DFT results

spinel Cr2CdSe4
functional: PET-OMat-S (machine-learned potential)
bulk modulus: 66 GPa
experiment: bulk modulus 81 GPa (powder, 300 K, synchrotron XRD in helium)

orthorhombic ordered W0.5Mo0.5 (Cmme, #67), -2% biaxial strain in the (010) plane
functional: GGA-PBE
lowest optical phonon frequency at Γ (imaginary shown as negative): 107.9 1/cm

tetragonal VSi2 (I4/mmm, #139)
functional: GGA-PBEsol
remark: without LO-TO splitting
highest-frequency Γ mode without LO–TO splitting: 405 1/cm

Ga5AlSe6, 2D sheet
functional: HSE06@PBE
remark: doubtful
CBM depth below vacuum: 3.53 eV

hexagonal BiFeMn (P-62m, #189)
functional: r²SCAN
density: 9.488 g/cc
average distance from each atom to its closest neighbor: 2.721 Å
unit-cell parameter a: 7.476 Å
lattice parameter c: 3.469 Å
average distance from the Bi site to its 9 nearest neighbors: 2.818 Å

HfZr3O8 (Amm2), -0.75% biaxial strain in the (001) plane
functional: DFT-LDA
computed smallest valence-to-conduction band gap at the same k-point: 4.158 eV

β-Sn (I41/amd, #141)
functional: GFN1-xTB (tight binding)
total energy with respect to the Pm-3m structure: -190.0 meV atom⁻¹

Ca3PSb (Pmm2), -1.5% biaxial strain in the (010) plane
functional: PET-MAD-S 1.6 (machine-learned potential)
volume per atom: 33.7 A^3/atom

monoclinic ordered RuGe0.5Si0.5 (P21, #4), -0.75% uniaxial strain along [010]
functional: PET-OMat-S (machine-learned potential)
remark: without LO-TO splitting
highest-frequency Γ mode without LO–TO splitting: 410 1/cm

anatase TiO2 (I41/amd)
functional: PBEsol+D3(BJ)
volume per atom: 11.1 A^3/atom
experiment: volume 11.36 Å³/atom (diffraction)

tetragonal MgGeO2 (P4mm, #99), at 6 GPa
functional: DFT-LDA
hole conductivity effective mass (directional harmonic mean): 0.672 m_e

SnCdO2 (P4mm)
functional: vdW-DF-C09
computed bandgap energy: 0.55 eV

trigonal ordered In0.5Ga0.5P (P3m1, #156)
functional: r²SCAN
remark: without LO-TO splitting
highest-frequency Γ mode without LO–TO splitting: 371 1/cm
experiment: In0.5Ga0.5P (alloy, F-43m): highest zone-centre phonon 372 cm⁻¹ (infrared transmission)

WSeTe (P-6m2), -1.5% biaxial strain in the (0001) plane
functional: r2SCANh
computed bandgap energy: 1.18 eV

HfGeSi4N8 (I-4), +0.5% uniaxial strain along [001]
functional: GGA-PBEsol
computed bandgap energy: 2.50 eV

TiOCl, 2D sheet
functional: GGA-PBEsol
workfunction: 5.19 eV

rhombohedral ordered Cd0.5Zn0.5SnO3 (R3, #146)
functional: revPBE
volume per atom: 13.1 A^3/atom

trigonal ordered W0.25Mo0.75SSe (P3m1, #156), +1% biaxial strain in the (0001) plane
functional: r2SCAN+D3(BJ)
strain perpendicular to the (0001) plane: -0.398 %

SiO2 (Pna21), +2.4% uniaxial strain along [010]
functional: GGA-PBEsol
longest O–neighbour distance in the first coordination sphere: 1.620 Å
⟨ε⊥⟩: 0.183 %

rhombohedral Nb2C (R-3m, #166)
functional: r²SCAN
DOS within ~0.2 eV of EF: 0.678 states/eV per atom
average vF: 3.746 10⁵ m/s

orthorhombic ordered Ba0.5Ca0.5ZrO3 (Amm2, #38)
functional: BLYP
formation energy: -3.50 eV/atom

trigonal Zn2MgS3 (P3m1, #156)
functional: DFT-LDA
formation energy: -1.04 eV/atom

orthorhombic Co3Pd (Cmmm, #65)
functional: DFT-LDA
total magnetic moment per atom: 1.34 μB/atom

monoclinic MoTiZr2Si8 (P2, #3), +2% uniaxial strain along [100]
functional: GGA-PBEsol
computed bandgap energy: 0.00 eV

orthorhombic ZrHfPbBaO6 (Pmmm, #47), -2% uniaxial strain along [010]
functional: GGA-PBEsol
remark: doubtful
hole conductivity effective mass (directional harmonic mean): 0.543 m_e

orthorhombic Sn5In (F222, #22)
functional: PET-OMat-S (machine-learned potential)
formation energy: 0.02 eV/atom

orthorhombic W5V2N7 (Amm2, #38), +3% shear strain between [010] and [001]
functional: r²SCAN
DOS within ~0.4 eV of EF: 0.492 states/eV per atom

CdZn2HgSe2Te2 (Cmm2)
functional: GGA-PBE
formation energy: -0.44 eV/atom

orthorhombic InCuLiS3 (Imm2, #44), at 3 GPa
functional: GGA-PBE
volume per atom: 18.3 A^3/atom

tetragonal Bi2HfSrSb4 (P4/mmm, #123), at 2 GPa
functional: GGA-PBEsol
volume per atom: 26.4 A^3/atom

ordered TiSe0.25S1.75, 2D sheet, +0.75% uniaxial strain along a shortest lattice vector
functional: GGA-PBE
workfunction: 5.62 eV

NbSe2, sheet, on the lattice of MoSe2
functional: GGA-PBEsol
DOS within ~0.2 eV of EF: 0.957 states/eV per atom